Simulation summary

ε-Cu3Sn in Pmmn was studied in PET-OMAD-S (machine-learned potential), where its mean atomic volume equals 13.8 Å3/atom. In the lab, it shows a volume of 14.05 Å³/atom (diffraction).

Fe3CoPtNi in P3m1 was studied in DFT (LDA), where its formation energy from the elements equals -0.01 eV/atom.